First-principles data

## CaMg2Te3 in P6_3/mmc, No. 194
r2SCAN+rVV10 results
magnetic moment: 0.00 μB/atom

## LiPtPb in F-43m
r2SCAN+rVV10 results
magnetic moment: 0.00 μB/atom

## PaPt2In in P6_3/mmc, No. 194
r²SCAN results
magnetic moment: 0.00 μB/atom

## Lu2Mg2Ga2HfGeO12 in Ibca, No. 73
HSEsol results
magnetic moment: 0.00 μB/atom

## Ta2Pd3Te5 in Pnma, No. 62
r2SCAN+rVV10 results
magnetic moment: 0.00 μB/atom

## CaPbSe2 in P4/mmm
r2SCAN+rVV10 results
magnetic moment: 0.00 μB/atom

## Sr2MgCdAs2Se in R3m, No. 160
r2SCANh results
magnetic moment: 0.00 μB/atom

## MgB4 in C2/m, No. 12
r2SCAN+rVV10 results
magnetic moment: 0.00 μB/atom

## GdAsO4 in P2_1/c, No. 14
r²SCAN results
remark: the magnetic order is undecided
magnetic moment: 1.17 μB/atom

## AcInO3 in Imma, No. 74
r²SCAN results
magnetic moment: 0.00 μB/atom

## RuZnGa2 in Fm-3m
r²SCAN results
magnetic moment: 0.00 μB/atom

## AgCrSe2 in R3m, No. 160
r²SCAN results
remark: the magnetic order is undecided
magnetic moment: 0.75 μB/atom
measured: saturation moment per atom 0.7 μB (hexagonal delafossite-type, polar R3m, single crystal, in a saturating field, pulsed-field magnetization)